{"compound": "orthorhombic bismuth metasilicate", "space_group": "Cmc2_1, #36", "system": "Sn replacing Bi (Sn_Bi), growth conditions giving the lowest defect formation energy", "method": "r²SCAN with HSE06 band edges", "remark": "further charges may be stable", "defect formation energy ΔH_D,q (q = +1, E_F = E_V) [eV]": -0.29}
{"compound": "As2Se3", "space_group": "P-3m1", "method": "r²SCAN+SOC", "remark": "The undoped crystal's own electrons and holes change the coefficient by 10 μV/K or more up to 10¹⁸ per cm³ at 600 K and up to 10¹⁹ at 900 K, and the second set's often at heavier doping and lower temperature too. Those values, of which some even have their sign reversed, hang on the gap, and on giving electrons and holes the same relaxation time. r2SCAN usually makes a gap too narrow. HSE06 gives these bands a gap of 0.83 eV", "intrinsic S at 300 K [μV/K]": -470}
{"compound": "tetragonal La8Pd5Au", "space_group": "I-4, #82", "method": "DFT (r2SCAN)", "EFG tensor eigenvalue V_zz for Au [×10²¹ V/m²]": -21.8, "η of the EFG at Au": 0.00, "magnitude of the Au quadrupole coupling constant [MHz]": 288, "frequency of the uppermost Au NQR line [MHz]": 144}
{"compound": "ScMn3B2", "space_group": "P6/mmm", "method": "r²SCAN+SOC", "orbital moment μ_L of Sc for spins parallel to the c axis [Bohr magnetons]": 0.003, "orbital moment μ_L of Mn for spins parallel to the c axis [Bohr magnetons]": 0.013, "orbital moment μ_L of Sc for spins parallel to the a axis [Bohr magnetons]": 0.000, "orbital moment μ_L of Mn for spins parallel to the a axis [Bohr magnetons]": 0.010}
{"compound": "wolframite indium orthotantalate", "system": "vacancy on the Ta sublattice (V_Ta), growth conditions giving the lowest defect formation energy", "method": "r²SCAN with HSE06 band edges", "defect formation energy ΔH_D,q (q = +3, E_F = E_V) [eV]": 4.08}
{"compound": "SrCd2Sb2", "space_group": "P-3m1", "method": "revTPSS", "average volume per atom [Å³ per atom]": 30, "measured": "volume = 30.04 Å³/atom (diffraction)"}
{"compound": "hexagonal Ca2MgIr3", "space_group": "P6_3/mmc, #194", "method": "DFT (r2SCAN)", "EFG tensor eigenvalue V_zz for Ir [×10²¹ V/m²]": -24.6, "η of the EFG at Ir": 0.54, "magnitude of the Ir quadrupole coupling constant [MHz]": 486, "frequency of the uppermost Ir NQR line [MHz]": 254}
{"compound": "Bi2Te2Se on HfNBr", "method": "HSE06 with a spin-orbit shift", "theoretical bandgap of HfNBr [eV]": 2.972, "theoretical bandgap of Bi2Te2Se [eV]": 0.506}
{"compound": "Bi2Te3", "space_group": "C2/m", "method": "HSE06+SOC", "thermoelectric power of the undoped crystal along its least conducting principal axis at 900 K [μV/K]": 27}
{"compound": "trigonal Ba3P6O6N8", "space_group": "P-3, #147", "system": "Mn replacing Ba (Mn_Ba), 2d position, fractional coordinates 1/3, 2/3, 0.11", "method": "r²SCAN with HSE06 band edges", "remark": "further charges may be stable", "(1−/3−) defect level below the bottom of the conduction band [eV]": 0.70}
{"compound": "monoclinic InW2O2F6", "space_group": "Cm, #8", "method": "r²SCAN+U", "unsigned on-site spin magnetic moment (W, w/ SOC) [Bohr magnetons]": 0.67, "unsigned on-site spin magnetic moment (O, w/ SOC) [Bohr magnetons]": 0.12, "total m_s (with SOC) [μB per formula unit]": 2.93}
{"compound": "paracelsian-type SrGa2Si2O8", "system": "Mg replacing Ga (Mg_Ga), 4e (0.43, 0.07, 0.73), under optimal growth conditions for forming this defect", "method": "r²SCAN with HSE06 band edges", "formation energy (E_F = E_g/2) [eV]": 0.88}